monoclinic TiRhZn [C2/c] by HSE06 => DOS near E<sub>F</sub> (about ±0.2 eV) 0.416 states/eV per atom, isotropic shear modulus μ (Hill approximation) 54.30 GPa, aggregate Young's modulus Y (VRH) 146.7 GPa, Poisson's ratio (Hill) 0.351, speed of sound (longitudinal, polycrystalline) 5.344 km/s, v<sub>t</sub> (polycrystal) 2.563 km/s
trigonal Ga<sub>2</sub>Al<sub>2</sub>N<sub>3</sub>P [P3m1], +0.8% uniaxial strain parallel to [1-100] by HSE06 => calculated band gap 0.00 eV
monoclinic YScO<sub>4</sub> [Cm] by r2SCAN (remark: without LO-TO splitting) => highest phonon wavenumber at q = 0 (without LO–TO splitting) 921 1/cm
Fe3N [P6322] by PBEsol => DOS near E<sub>F</sub> (about ±0.2 eV) 0.867 states/eV per atom, spin polarization P close to the Fermi level -32.64 %, largest atomic spin magnetic moment 1.873 μ_B; vs observed: ordered moment = 2.2 μB (powder, for Fe, 4.2 K, time-of-flight neutron diffraction)